Calculated properties

* Co9Fe8Y2 in P6/mmm, no. 191: r2SCAN volume 13.2 Å³ per atom
* TlSbTe2 in P-1: r2SCAN+rVV10 shear modulus 11 GPa, Young's modulus 29 GPa
* GaNaS2 in Pna21, no. 33: PBE volume 24.1 Å³ per atom
* Sr2Sc2B4O11 in P-1, no. 2: r2SCAN volume 11.6 Å³ per atom [observed: volume = 11.60 Å³/atom (diffraction)]
* Au2HgS2 in Cmce, no. 64: HSE06 calculated least direct gap 2.64 eV
* CoLa2Sr2N4 in I4/mmm, no. 139: r2SCAN density 5.66 g/cm³, energy above competing phases 5 meV/atom, cohesive energy 4.98 eV/atom
* CoKN in P63/mmc, no. 194: r2SCAN volume 26.0 Å³ per atom
* NbKSe2 in P63/mmc, no. 194: HSEsol formation energy -1.20 eV per atom
* K2ZnMn2O7 in P-421m: r2SCAN+U density 3.17 g/cm³, energy above competing phases 104 meV/atom
* ClF3 (chlorine trifluoride) in Pnma, no. 62: CCSD(T) on pairs of molecules (with Hartree-Fock, MP2 and D4 for the rest) lattice energy by CCSD(T) 48.1 kJ/mol
* RuMg7Gd2 in P4/mmm, no. 123: r2SCAN volume 23.2 Å³ per atom
* Mg2TiO4 (dimagnesium titanate) in Pnma, no. 62: r2SCAN shear modulus 58 GPa, Young's modulus 150 GPa
* KRuS2 in I-42d: r2SCAN net magnetic moment 0.00 μB per atom
* AgIn3Sb2Te2 in P-4m2, no spin: r2SCAN+rVV10 density 5.79 g/cm³, cohesive energy 2.97 eV/atom
* BaPt4Se6 in C2/m: r2SCAN calculated band gap 0.82 eV
* AlMnTi2 in Fm-3m, no. 225: r2SCAN density 5.07 g/cm³, cohesive energy 4.30 eV/atom, states at Fermi level 0.17 per eV per atom